Calculated properties

| compound | space group | system | functional | remark | result | lab value |
|---|---|---|---|---|---|---|
| Ta4WMo3 | Fmmm | - | EAM (force field) | - | B0 223 GPa | - |
| TaRh3 | P63/mmc | - | HSE06 | - | calculated band-gap energy 0.00 eV | - |
| Cs3RhO4 | I4/mmm | - | HSE06 | - | largest on-site spin moment 0.926 μ_B | - |
| Cd3MgS3Se | Fmm2 | - | HSE06 | - | calculated band-gap energy 0.84 eV | - |
| Ni2PtCo2Mn3 | Fmm2 | - | r2SCAN | doubtful: it relaxed to a cell whose proportions differ from the given one's by over 8% | V/N 12.6 Å^3/atom | - |
| Cd2AuPd5 | I4/mmm | - | SevenNet-l3i5 (machine-learned potential) | - | lowest zone-center optical phonon frequency (negative if imaginary) 60.34 cm⁻¹ | - |
| Li8Ge | I4/mmm | - | LDA (VWN) | - | density of states N(E) averaged over approximately EF ± 0.2 eV 0.338 states/eV per atom | - |
| Mo2IrGe2 | P4/mbm | on the lattice of Ti2IrGe2 | MS0 | - | density of states N(E) averaged over approximately EF ± 0.2 eV 0.933 states/eV per atom | - |
| hexagonal close-packed ruthenium metal | - | - | PBEsol | - | density of states N(E) averaged over approximately EF ± 0.2 eV 0.789 states/eV per atom; GH 216.0 GPa; Hill-averaged Young's modulus 537.5 GPa; ΔE vs. FCC -114.8 meV atom⁻¹; ν (Hill average) 0.244; longitudinal sound speed in the polycrystalline material 7.117 km/s | shear modulus 173 GPa (hcp, 298 K, annealed), Young's modulus 422 GPa (annealed), Poisson's ratio 0.25 (hcp, 298 K, annealed), longitudinal speed of sound 6.78 km/s (single crystal, 295 K) |
| Al4AgNi2 | R3m | - | EAM (force field) | doubtful: it relaxed to a cell whose proportions differ from the given one's by over 8% | lowest zone-center optical phonon frequency (negative if imaginary) 43.67 cm⁻¹ | - |
| Ga4Mn | Im-3m | +3% shear strain between [110] and [001] | HSE06 | not the ground state | density of states N(E) averaged over approximately EF ± 0.2 eV 0.295 states/eV per atom; spin polarization near the Fermi level 39.01 %; largest on-site spin moment 1.825 μ_B; total energy per atom referenced to zero strain 2.425 meV atom⁻¹; shear stress 1.688 GPa | unstrained Ga4Mn (cubic PtHg4 type, Im-3m): ordered moment 0.8 μB (for Mn, 1.5 K, neutron powder diffraction) |
| CrMoB4 | P6/mmm | - | PBEsol | - | magnetic moment 0.20 μB/atom | - |
| Li2EuGeS4 | I-42m | +0.75% biaxial strain in the (100) plane | HSE06 | - | largest on-site spin moment 6.715 μ_B | - |
| L12 lanthanum tristannide | Pm-3m | - | HSE12s | - | calculated band-gap energy 0.00 eV | band gap 0 eV (a metal, no gap) |
| WZn2MnO6 | P1 | spins up-up-down | HSE06 | - | magnetic moment 0.17 μB/atom | - |
| Ir6NbHf2Sc3 | Cmmm | - | HSE06 | - | formation enthalpy -1.01 eV/atom | - |